{"formula": "Cu3TeSe", "sg": "P4mm, No. 99", "case": "superlattice period 1 + 1", "xc": "PET-OMat-S (machine-learned potential)", "C44 [GPa]": 21.42, "frequency of the highest optical mode at Γ in the computed cell [cm⁻¹]": 204.9, "VRH Poisson's ratio": 0.344, "longitudinal sound velocity v_l (polycrystalline) [km/s]": 3.748, "isotropic aggregate V_S [km/s]": 1.829, "Debye temperature Θ_D from the average sound velocity [K]": 232.8}
{"formula": "InGaSSe", "case": "sheet, two layers, turned 180°, Se over S", "xc": "DFT-LDA", "remark": "doubtful", "EA [eV]": 4.9}
{"formula": "TaS2", "case": "freestanding sheet, untwisted bilayer, S over a subsurface S site of the other layer", "xc": "r²SCAN+D3(BJ)", "near-Fermi-level density of states (DOS, window half-width ≈ 0.2 eV) [states/eV per atom]": 0.516, "binding energy per unit area between the two layers [J/m^2]": 0.436}
{"formula": "InYAg2Te4", "sg": "I-4, No. 82", "case": "superlattice period 1 + 1", "xc": "PET-OMat-S (machine-learned potential)", "arithmetic mean of the Voigt and Reuss shear moduli [GPa]": 7.65, "Hill-averaged Young's modulus [GPa]": 21.37, "frequency of the highest optical mode at Γ in the computed cell [cm⁻¹]": 173.7, "VRH Poisson's ratio": 0.396, "longitudinal sound velocity v_l (polycrystalline) [km/s]": 2.897, "isotropic aggregate V_S [km/s]": 1.200}
{"formula": "BiSbS3", "case": "sheet", "xc": "HSEsol", "remark": "doubtful", "ionization potential (IP) [eV]": 6.6}
{"formula": "WNbGeSi3", "sg": "Cm, No. 8", "xc": "GGA-PBEsol", "ΔH_f [eV per atom]": -0.4}
{"formula": "Ti4AlGaC2", "sg": "P-6m2", "case": "1 + 1 superlattice", "xc": "PET-OMAD-S (machine-learned potential)", "ΔH_f [eV per atom]": -0.8}
{"formula": "ZrS2", "case": "freestanding sheet", "xc": "MACE-MPA-0+D3(BJ) (machine-learned potential)", "ΔH_f [eV per atom]": -1.5}
{"formula": "AlGaNAs", "sg": "P3m1, No. 156", "xc": "DFT-LDA", "near-Fermi-level density of states (DOS, window half-width ≈ 0.4 eV) [states/eV per atom]": 0.152}
{"formula": "TaZrSi2", "sg": "Pmn21, No. 31", "xc": "GGA-PBEsol", "density [g/cm3]": 8.471, "average nearest-neighbor distance [Å]": 2.535, "cell length a [Å]": 3.758, "b-axis lattice constant [Å]": 6.683, "c [Å]": 5.126, "Ta–neighbour distance averaged over the 7 closest atoms [Å]": 2.660}
{"formula": "TaTiRu2Rh2Co2", "sg": "Pmmm", "case": "1 + 1 superlattice", "xc": "GGA-PBEsol", "Ti–neighbour distance averaged over the 12 closest atoms [Å]": 2.638}
{"formula": "MgNaSb", "sg": "P4/nmm, No. 129", "measured": "volume = 27.57 Å³/atom (diffraction)", "xc": "PET-MAD-S 1.6 (machine-learned potential)", "volume per atom [Å³ per atom]": 27}